cubic zinc-blende AlN with 12.5% of the cations substituted by In and 12.5% by Y, zero stress, one Al36In6Y6N48 special quasirandom structure (SQS)
functional: DFT (PBEsol)
remark: not checked against measurements
lattice constant a: 4.553 Å

polar orthorhombic Hf0.5Zr0.5O2 (space group Pca2_1) with 3.12% of the cations replaced by Y and 3.12% by P, zero stress, one Hf15Zr15YPO64 special quasirandom structure (SQS)
functional: DFT (r2SCAN)
remark: not checked against measurements
lattice constant a: 5.284 Å
lattice constant b: 5.058 Å
lattice constant c: 5.099 Å

boron monoarsenide (F-43m), at a constant hydrostatic pressure of 8 GPa
functional: DFT (PBEsol)
lattice constant a: 4.686 Å
experimental value: BAs (F-43m) at ambient pressure: a = 4.78 Å (powder X-ray diffraction)

layered hexagonal (held flat) Al0.75Sc0.25N with Mg on 8.33% of the cation sites and Hf on 8.33% of the cation sites, stress-free, one quasi-random Al28Sc12Hf4Mg4N48 cell
functional: DFT (PBEsol)
remark: not checked against measurements
lattice constant a: 3.460 Å
lattice constant c: 4.311 Å